{"formula": "Nb5Mo3", "sg": "P4/mmm", "xc": "DFT-LDA", "volume [Å³/atom]": 16}
{"formula": "Ni2Al3", "sg": "I4/mmm", "case": "+2.4% uniaxial strain along [100]", "xc": "PET-OMat-S (machine-learned potential)", "volume [Å³/atom]": 13}
{"formula": "Hf2TiO5", "sg": "Cmc2_1", "case": "at 2 GPa", "xc": "HSE06 hybrid DFT", "volume [Å³/atom]": 14}
{"formula": "BaNbS3", "sg": "Pm-3m", "case": "+1.5% biaxial strain in the (001) plane", "xc": "r2SCAN+SOC", "volume [Å³/atom]": 24}
{"formula": "Ca2CrP3", "sg": "P-1", "case": "-1% biaxial strain in the (001) plane", "xc": "r2SCAN+rVV10", "volume [Å³/atom]": 20}
{"formula": "ScAlGe", "sg": "Cmcm", "xc": "r2SCAN+rVV10", "volume [Å³/atom]": 18}
{"formula": "Pb2HgO2Cl2", "sg": "C2/m", "case": "-1.2% biaxial strain in the (010) plane", "xc": "r2SCAN+rVV10", "volume [Å³/atom]": 21}
{"formula": "Ni2P", "sg": "P4_2/mnm", "xc": "r2SCAN meta-GGA", "volume [Å³/atom]": 14, "measured": "Ni2P (P-62m): volume = 11.17 Å³/atom (diffraction)"}
{"formula": "BaMgAg2Au3", "sg": "C2", "xc": "N12", "volume [Å³/atom]": 21}
{"formula": "Sc2S2Te", "sg": "I4/mmm", "xc": "DFT (PBEsol)", "volume [Å³/atom]": 22}
{"formula": "TiSn2PtS8", "sg": "Cm", "xc": "rev-vdW-DF2", "volume [Å³/atom]": 21}
{"formula": "CoNi", "sg": "P4/nmm", "xc": "PET-OMat-S (machine-learned potential)", "volume [Å³/atom]": 11}
{"formula": "HfSe2", "sg": "Pa-3", "xc": "r2SCAN+D3(BJ)", "volume [Å³/atom]": 23}
{"formula": "InAl3As3Bi", "sg": "Amm2", "xc": "DFT (PBEsol)", "volume [Å³/atom]": 26}
{"formula": "UIr3B2", "sg": "P6/mmm", "case": "+1% uniaxial strain along [0001]", "xc": "OFR2", "volume [Å³/atom]": 13, "measured": "unstrained UIr3B2 (P6/mmm): volume = 13.24 Å³/atom (diffraction)"}
{"formula": "CoPtNi2Si4", "sg": "Pm", "xc": "r2SCAN meta-GGA", "volume [Å³/atom]": 13}
{"formula": "Fe3Ni", "sg": "P2/m", "case": "+1% uniaxial strain along [100]", "xc": "DFT (PBEsol)", "volume [Å³/atom]": 11}
{"formula": "SrO3", "sg": "P-42_1m", "xc": "B1WC", "volume [Å³/atom]": 12}
{"formula": "fluorite-type SnO2", "xc": "HSE06 hybrid DFT", "volume [Å³/atom]": 11, "measured": "SnO2 (P42/mnm): volume = 11.92 Å³/atom (diffraction)"}
{"formula": "C4H6N2Te2Ge", "sg": "Pmmn", "xc": "rVV10", "volume [Å³/atom]": 16}
{"formula": "COS", "sg": "R3m", "case": "at 6 GPa", "xc": "optPBE-vdW", "volume [Å³/atom]": 16}
{"formula": "Fe2GaC", "sg": "P-6m2", "xc": "PET-OMat-S (machine-learned potential)", "volume [Å³/atom]": 11}
{"formula": "Sr5Cu", "sg": "P4/mmm", "xc": "r2SCAN+D3(BJ)-ATM", "volume [Å³/atom]": 44}
{"formula": "Sn3SeTe2", "sg": "I4/mmm", "case": "+1% uniaxial strain along [001]", "xc": "PET-MAD-S 1.6 (machine-learned potential)", "volume [Å³/atom]": 31}